First-principles data

crystal & space group & system & theory & remark & result & experiment \\
\hline
Mn3Ni3AsP2 & P-6, hexagonal & (0001)-plane biaxial strain: +1.2% & GGA-PBEsol & - & a-axis length 5.954 Å; lattice parameter c 3.380 Å; density 7.644 g/cm3; mean NN distance 2.290 Å; d_min(As–first shell) 2.280 Å; longest As–neighbour distance in the first coordination sphere 2.280 Å & - \\
Fe2GeS4 (iron thiogermanate) & Fd-3m, cubic & - & GGA-PBEsol & - & a-axis length 9.621 Å; density 4.662 g/cm3; mean NN distance 2.265 Å; d_min(S–first shell) 2.245 Å; longest S–neighbour distance in the first coordination sphere 2.383 Å & - \\
SnSiGe2 & P3m1 & - & GGA-PBEsol & - & a-axis length 4.101 Å; lattice parameter c 13.62 Å; density 4.890 g/cm3; mean NN distance 2.482 Å & - \\
HfNb7C2N6 & Pmm2, orthorhombic & P = 15 GPa & GGA-PBE & - & a-axis length 4.361 Å; lattice parameter b 4.365 Å; lattice parameter c 8.864 Å; density 9.220 g/cm3; mean NN distance 2.182 Å; d_min(Hf–first shell) 2.182 Å & - \\
TiAg2 & I4/mmm & at 9 GPa & GGA-PBEsol & - & a-axis length 2.758 Å; lattice parameter c 12.20 Å; density 9.436 g/cm3; mean NN distance 2.758 Å; mean Ti-site bond distance (CN = 12) 2.790 Å & - \\
Na2GeO3 (sodium metagermanate) & Cmc21, orthorhombic & - & GGA-PBEsol & - & a-axis length 10.89 Å; lattice parameter b 6.268 Å; lattice parameter c 4.917 Å; density 3.297 g/cm3; mean NN distance 1.934 Å; d_min(O–first shell) 1.729 Å & a = 10.845, b = 6.224, c = 4.918 Å (diffraction, on the paper's own axes), density = 3.31 g/cm³ (orthorhombic) \\
Ru2B3 & P63/mmc, hexagonal & (0001)-plane biaxial strain: -0.5% & GGA-PBEsol & - & a-axis length 2.877 Å; lattice parameter c 12.78 Å; density 8.507 g/cm3; mean NN distance 2.038 Å; d_min(B–first shell) 1.836 Å; longest B–neighbour distance in the first coordination sphere 2.175 Å & unstrained Ru2B3 (hexagonal, P63/mmc): a = 2.905, c = 12.81 Å, density = 8.32 g/cm³ (theoretical density from lattice) \\
NdMn6Pb6 & Immm, orthorhombic & - & GGA-PBE & - & a-axis length 5.770 Å; lattice parameter b 9.629 Å; lattice parameter c 10.06 Å & - \\
La2RuAlO6 & I4/m, tetragonal & - & GGA-PBEsol & - & a-axis length 5.412 Å; lattice parameter c 7.809 Å; density 7.286 g/cm3; mean NN distance 2.015 Å; d_min(Ru–first shell) 2.016 Å; longest Ru–neighbour distance in the first coordination sphere 2.026 Å & - \\
PdInSn2 & P-3m1, trigonal & - & GGA-PBEsol & - & a-axis length 4.475 Å; lattice parameter c 5.422 Å; density 8.100 g/cm3; mean NN distance 2.745 Å; d_min(Pd–first shell) 2.711 Å; longest Pd–neighbour distance in the first coordination sphere 2.779 Å & - \\
Y2Sc2Al3N7 & R-3m, rhombohedral & - & GGA-PBE & - & a-axis length 3.164 Å; lattice parameter c 53.87 Å; density 4.765 g/cm3; mean NN distance 2.204 Å; d_min(Y–first shell) 2.346 Å; longest Y–neighbour distance in the first coordination sphere 2.353 Å & - \\
LuYOsMg & F-43m, cubic & - & GGA-PBEsol & - & a-axis length 6.913 Å; density 9.618 g/cm3; mean NN distance 2.993 Å & - \\
Na3WN3 & Cc, monoclinic & (010)-plane biaxial strain: +1.5% & GGA-PBE & - & a-axis length 14.05 Å; lattice parameter b 10.96 Å; lattice parameter c 6.528 Å; density 4.380 g/cm3; mean NN distance 2.109 Å; d_min(Na–first shell) 2.367 Å & Na3WN3 (Cc): a = 13.81, b = 10.983, c = 6.395 Å (diffraction, on the paper's own axes) \\
SnSi4Ge5 & I-4m2 & - & GGA-PBEsol & - & a-axis length 3.994 Å; lattice parameter c 28.26 Å; density 4.378 g/cm3; mean NN distance 2.429 Å; d_min(Sn–first shell) 2.582 Å; longest Sn–neighbour distance in the first coordination sphere 2.582 Å & - \\
ZrTaSi2 & Pmm2, orthorhombic & P = 2.5 GPa & r²SCAN & - & a-axis length 4.700 Å; lattice parameter b 7.562 Å; lattice parameter c 7.417 Å; density 8.274 g/cm3; mean NN distance 2.614 Å; mean radius of the first coordination shell around the zirconium site 2.845 Å & - \\
ordered In0.25Ga0.75Te & P3m1, trigonal & uniaxially strained by -1% along [1-100] & PBE+D3(BJ) & - & a-axis length 4.105 Å; lattice parameter c 33.60 Å; density 5.616 g/cm3; mean NN distance 2.623 Å; d_min(In–first shell) 2.607 Å; longest In–neighbour distance in the first coordination sphere 2.812 Å & - \\
Mg3P2 (trimagnesium diphosphide) & Pn-3m, cubic & - & GGA-PBE & - & a-axis length 6.020 Å; density 2.053 g/cm3; mean NN distance 2.607 Å; d_min(P–first shell) 2.607 Å; longest P–neighbour distance in the first coordination sphere 2.607 Å & a = 5.92 Å (diffraction); Mg3P2 (Ia-3): density = 2.055 g/cm³ \\
Ag5NI2 & R-3m & - & GGA-PBEsol & - & a-axis length 4.157 Å; lattice parameter c 34.47 Å; density 7.793 g/cm3; mean NN distance 2.560 Å & - \\
Pt2S2SeTe & Cm & - & LDA & - & a-axis length 11.45 Å; lattice parameter b 3.723 Å; lattice parameter c 6.451 Å; density 9.577 g/cm3; mean NN distance 2.450 Å; angle β between the conventional lattice vectors a and c 123.6 deg & - \\
MnP-type nickel monogermanide & - & - & GGA-PBEsol & - & a-axis length 5.321 Å; lattice parameter b 3.439 Å; lattice parameter c 5.736 Å; density 8.311 g/cm3; mean NN distance 2.324 Å; d_min(Ni–first shell) 2.324 Å & a = 5.4, b = 3.45, c = 5.85 Å (powder, X-ray diffraction, on the paper's own axes) \\
CdSnF6 & R-3 & - & GGA-PBE & doubtful & a-axis length 5.643 Å & a = 5.37, c = 14.47 Å (diffraction) \\
Hg7ZnSe3Te5 & R3m, rhombohedral & (0001)-plane biaxial strain: +2.25% & GGA-PBEsol & - & a-axis length 4.573 Å; lattice parameter c 86.07 Å; density 7.491 g/cm3; mean NN distance 2.720 Å; d_min(Zn–first shell) 2.633 Å; longest Zn–neighbour distance in the first coordination sphere 2.736 Å & - \\
Zr3Si3N8 & R3, rhombohedral & (0001)-plane biaxial strain: +2.4% & GGA-PBEsol & - & a-axis length 9.402 Å; lattice parameter c 6.622 Å; density 4.619 g/cm3; mean NN distance 1.816 Å; d_min(Si–first shell) 1.722 Å; longest Si–neighbour distance in the first coordination sphere 1.853 Å & - \\
HfTaSi2 & Pmm2, orthorhombic & P = 2.5 GPa & r²SCAN & - & a-axis length 4.669 Å; lattice parameter b 7.525 Å; lattice parameter c 7.367 Å; density 10.67 g/cm3; mean NN distance 2.608 Å; mean radius of the first coordination shell around the hafnium site 2.822 Å & - \\